Computed values

- ordered W$_{0.25}$Mo$_{0.75}$O$_3$ in Pm, monoclinic: r2SCAN+rVV10 calculated band gap E$_g$ 1.88 eV
- RuO2 in Fm-3m: PBEsol volume 9.1 Å^3/atom [observed: RuO2 (P42/mnm): volume 10.45 Å³/atom (diffraction)]
- Ag$_2$AuSn intermetallic in F-43m, cubic: PBEsol DOS within ~0.2 eV of E$_F$ 0.237 states/eV per atom, average Fermi velocity 10.17 10⁵ m/s
- MgZrO3 in P4mm: HSE06 calculated lowest direct bandgap 4.237 eV